ordered Si0.5Sn0.5 (Fm-3m) was studied in GFN1-xTB (tight binding), where its relative total energy (P3m1 phase taken as zero) equals -141.2 meV per atom.
ReSTe (P-6m2) was studied in optB86b-vdW, where its density of states N(E) averaged over approximately E_F ± 0.2 eV equals 0.882 states/eV per atom.
Ti3MoCN3 (Amm2) (biaxially strained by -3% in the (001) plane) was studied in PBEsol, where its longest Mo–neighbour distance in the first coordination sphere equals 2.308 Å and its (001) out-of-plane strain equals 1.893 %.
Within WC, Pb3C2Ge (P3m1) (remark: doubtful: it includes the strain energy of another functional's geometry) is found to have an enthalpy of formation of 1.22 eV per atom.
Within PBEsol, Ta3Ru2Al3 (Pmm2) is found to have a density of states N(E) averaged over approximately E_F ± 0.2 eV of 0.559 states/eV per atom.
Zr3Co3Ge2Si (P-6) was studied in RPBE, where its magnetic moment per atom equals 0.15 μB per atom.
ordered Ba0.5Sr0.5ZrO3 (Pmm2) (biaxially strained by +0.75% in the (001) plane) was studied in LAK (remark: doubtful), where its directional harmonic mean hole mass ⟨1/m_h*⟩⁻¹ equals 1.338 m0.
Within PET-MAD-S 1.6+D3(BJ) (machine-learned potential), CdCl2 (cadmium chloride) (P-4m2) is found to have a relative total energy (R-3m phase taken as zero) of 110.6 meV per atom.
Within LAK, CuPt-type GaSb0.5As0.5 (remark: doubtful) is found to have a density of states N(E) averaged over approximately E_F ± 0.2 eV of 0.009 states/eV per atom.
Within PET-OMAD-S (machine-learned potential), Ga3AlPBi3 (Cm) is found to have a shear modulus (VRH average) of 20.91 GPa and an aggregate Young's modulus Y (VRH) of 54.52 GPa.
Si5Ge7 (Cm) was studied in MACE-MPA-0 (machine-learned potential), where its average volume per atom equals 22.1 Å³ per atom.
SnCdSe2 (R3m) was studied in PBEsol, where its transverse elastic wave velocity in the polycrystal equals 1.536 km s⁻¹ and its elastic Debye temperature θ_D equals 168.5 K.
Cu2GaAl2 (P3m1) was studied in PBEsol, where its density of states N(E) averaged over approximately E_F ± 0.2 eV equals 0.314 states/eV per atom.
high-temperature clinoenstatite (magnesium metasilicate) (+3% biaxial strain in (001), no Poisson relaxation) was studied in r2SCAN, where its average in-plane stress (tensile positive) equals 6.411 GPa.
YSc3AlN5 (Imm2) was studied in PBEsol, where its average volume per atom equals 11.3 Å³ per atom.
Within PBE+U, Sr2RuCrO6 (I4/m) is found to have an enthalpy of formation of -2.48 eV per atom.
Ge2In2STe4 (Cm) was studied in r2SCAN, where its average volume per atom equals 30.0 Å³ per atom.
Within PET-OMAD-S (machine-learned potential), Hf3ZrTi2N6 (Pm) (biaxially strained by +0.75% in the (001) plane) is found to have an average volume per atom of 10.9 Å³ per atom.
Within MACE-MPA-0 (machine-learned potential), ordered CdSe0.5Te0.5 (P4/mmm) is found to have an enthalpy of formation of -0.37 eV per atom.
TaTi2MoCN3 (P3m1) was studied in HSE03, where its magnetic moment per atom equals 0.21 μB per atom.
ordered As2S2Te0.5Se0.5 (Imm2) was studied in PET-MAD-S 1.6+D3(BJ) (machine-learned potential), where its average volume per atom equals 28.0 Å³ per atom.
Zr2TiGeO8 (Cm) (+1% biaxial strain in the (100) plane) was studied in LDA, where its average volume per atom equals 13.0 Å³ per atom.
Al3PAsSb (P3m1) (on the lattice of Ga3PAsSb) was studied in LDA, where its calculated minimum direct band gap equals 0.767 eV.
As2Sn2O7 (Fd-3m) was studied in MACE-MPA-0 (machine-learned potential), where its enthalpy of formation equals -1.26 eV per atom.
Within r2SCAN, ordered Sr0.5Ca0.5HfO3 (I-42m) is found to have an enthalpy of formation of -3.72 eV per atom.
Cd2HgS3 (I-4m2) (biaxially strained by -2% in the (001) plane) was studied in LDA (VWN), where its calculated band gap E_g equals 0.22 eV.
Within PBE, VNbCSi (R3m) (biaxially strained by -1.5% in the (0001) plane) is found to have a unit-cell edge length a of 2.996 Å, a c lattice constant of 19.75 Å, a density ρ of 5.967 g/cc, a mean distance to the closest neighbouring atom of 2.220 Å, a distance from silicon to the closest atom in its first coordination shell of 2.673 Å and a longest Si–neighbour distance in the first coordination sphere of 2.996 Å.
ordered Sn0.5Si1.5GeC (P3m1) was studied in PBE, where its enthalpy of formation equals 0.38 eV per atom.
fcc copper (+0.8% uniaxial strain parallel to [110]) was studied in PBE, where its calculated band gap E_g equals 0.00 eV. Experimentally, unstrained Cu (Fm-3m) has a band gap of 0 eV (a metal, no gap).
Within PBEsol, ordered AlP0.5As0.5 (R3m) (biaxially strained by +3% in the (0001) plane) is found to have a unit-cell edge length a of 4.060 Å, a c lattice constant of 19.02 Å, a density ρ of 2.934 g/cc, a mean distance to the closest neighbouring atom of 2.414 Å, a distance from phosphorus to the closest atom in its first coordination shell of 2.374 Å and a longest P–neighbour distance in the first coordination sphere of 2.446 Å.
NbSi5C6 (P3m1) (+1.6% biaxial strain in (0001), no Poisson relaxation) was studied in PBE, where its density of states N(E) averaged over approximately E_F ± 0.4 eV equals 0.192 states/eV per atom.
Within PBE, InGaTe2 (P4/mmm) is found to have an average volume per atom of 28.7 Å³ per atom.